{"formula": "CdCsClI2", "sg": "Pmmm, #47", "xc": "PBE", "computed smallest direct gap [eV]": 1.755}
{"formula": "wurtzite BAs", "sg": "P63mc", "xc": "GW (G₀W₀@LDA)", "computed smallest direct gap [eV]": 2.678, "experiment": "BAs (F-43m): smallest direct gap = 4.12 eV (298 K, ellipsometry)"}
{"formula": "hafnium tin platinum selenide (HfSnPtSe6)", "sg": "P3m1, #156", "case": "+2% [1-100] uniaxial strain", "xc": "HSEsol", "remark": "doubtful: the step to a band edge, which was taken from another method's bands, may not hold here", "computed smallest direct gap [eV]": 1.225}
{"formula": "Hf3Ge3N8", "sg": "R3, #146", "xc": "HSE06@PBE", "computed smallest direct gap [eV]": 2.322}
{"formula": "MoSeTe", "sg": "P-6m2, #187", "xc": "HSE06@PBE", "computed smallest direct gap [eV]": 1.143}
{"formula": "Al2InPAs2", "sg": "Imm2, #44", "case": "in the GaAl2PAs2 lattice", "xc": "HSE06@PBE", "computed smallest direct gap [eV]": 2.481}
{"formula": "cubic BaTiO3", "sg": "Pm-3m", "xc": "PBEsol0", "computed smallest direct gap [eV]": 3.854, "experiment": "band gap = 3.41 eV (thermal gap from high-temperature equilibrium conductivity (above 600 C), conductivity minimum vs PO2)"}
{"formula": "ZnHgSiSe2S2", "sg": "P-4, #81", "case": "under biaxial strain of +3% in the (110) plane, other dimensions fixed", "xc": "PBEsol", "computed smallest direct gap [eV]": 1.202}
{"formula": "yttrium tantalum oxide (YTaO4)", "sg": "P-4m2, #115", "xc": "PBE0@PBE", "computed smallest direct gap [eV]": 5.411, "experiment": "YTaO4 (C2/c): band gap = 5.0 eV (transmittance)"}
{"formula": "1T-SnSe2", "xc": "rev-vdW-DF2", "computed smallest direct gap [eV]": 0.672, "experiment": "smallest direct gap = 1.62 eV (CdI2 type (C6), direct transition, optical absorption)"}
{"formula": "cadmium telluride (CdTe)", "sg": "P6422, #181", "xc": "PBE", "computed smallest direct gap [eV]": 0.252, "experiment": "CdTe (zincblende, F-43m): band gap = 1.56 eV (300 K)"}
{"formula": "PbO", "case": "sheet", "xc": "r²SCAN+rVV10+SOC", "computed smallest direct gap [eV]": 3.213}
{"formula": "ThO2", "sg": "Fm-3m", "xc": "r²SCAN", "computed smallest direct gap [eV]": 4.995, "experiment": "band gap = 5.4 eV (fluorite (cubic), single crystal, spectroscopic ellipsometry)"}
{"formula": "ordered Sn0.75Ge0.25O2", "sg": "Pmmm, #47", "xc": "mBJ", "computed smallest direct gap [eV]": 2.491}
{"formula": "HgZnMg2STe3", "sg": "Pmm2, #25", "case": "under biaxial strain of -0.5% in the (001) plane", "xc": "HSE06@PBE", "computed smallest direct gap [eV]": 1.405}
{"formula": "calcium magnesium bromide (CaMg2Br6)", "case": "2D slab", "xc": "HSE06", "computed smallest direct gap [eV]": 5.894}